First-principles data

crystal & symmetry & system & functional & remark & result & expt. \\
\hline
Fe4Al3Ge & P4/mmm, No. 123 & - & TM & doubtful: it includes the strain energy of another functional's geometry & ΔH_f -0.29 eV/atom & - \\
FeCu3Ni3 & I4mm, No. 107 & - & EAM (force field) & - & elastic tensor component C44 95.78 GPa; Poisson's ratio (Voigt–Reuss–Hill average) 0.307; v_L (polycrystal) 5.091 km/s; v_t (polycrystal) 2.686 km/s; θ_D from the mean sound velocity 396.8 K & - \\
BaLa2Ir & R-3m, No. 166 & (0001) biaxial strain, ε = +0.5% & PET-OMat-S (machine-learned potential) & - & average volume per atom 41.4 Å3/atom & - \\
gold trichloride (AuCl3) & P21/c, No. 14 & - & HSE06+D3 & - & average volume per atom 28.5 Å3/atom & volume = 26.81 Å³/atom (diffraction) \\
CoPt & P-3m1, No. 164 & (0001) biaxial strain, ε = +0.5% & LAK & - & magnetization M 1.17 μ_B/atom & unstrained CoPt (L1_0, P4/mmm): saturation moment per atom = 0.95 μB (sample only partially ordered, neutron diffraction) \\
Pt7Pd & Fm-3m, No. 225 & under an applied pressure of 6 GPa & PBEsol & - & average volume per atom 14.6 Å3/atom & - \\
Rh5NiAl6 & Cmmm, No. 65 & - & r2SCAN & - & ρ 7.816 g/cm³; mean NN distance 2.547 Å; unit cell dimension a 4.199 Å; lattice parameter b 12.59 Å; lattice parameter c 5.907 Å; mean bond length between the Ni site and its 14 nearest neighbours 2.721 Å & - \\
C4H5NO3 & P212121, No. 19 & under an applied pressure of 4 GPa & r2SCAN+rVV10 & - & average volume per atom 7.5 Å3/atom & C4H5NO3 (P212121) at ambient pressure: volume = 9.60 Å³/atom (295 K, diffraction) \\
WCo2Zn & P4/mmm, No. 123 & (001) biaxial strain, ε = -2.4% & HISS+SOC & - & calculated bandgap 0.00 eV & - \\
vanadium(III) chloride (VCl3) & C2/m, No. 12 & - & r2SCAN+D3(BJ) & - & calculated bandgap 0.49 eV & VCl3 (R-3): band gap = 2.08 eV (film, 1 layer, 4.3 K, scanning tunnelling spectroscopy) \\
FeNi5Au2N2 & I4/mmm, No. 139 & - & LDA & - & calculated bandgap 0.00 eV & - \\
Cs2RbMnO4 & Imm2, No. 44 & magnetic configuration: parallel & LDA+U & - & average volume per atom 20.8 Å3/atom & - \\